As measured, unstrained C7H5Br2NO2 (P-1) has a volume of 12.35 Å³/atom (293 K, diffraction). Within r2SCAN+rVV10, C7H5Br2NO2 (space group P-1, #2) (-1% uniaxial deformation along [010]) is found to have a volume per atom of 12 Å^3/atom. Within r2SCAN, intermetallic AgScInAl (space group Pmmm, #47) (-1.5% uniaxial deformation along [010]) is found to have a maximum first-shell bond length around silver of 3.032 Å and an average lateral strain of 0.464 %.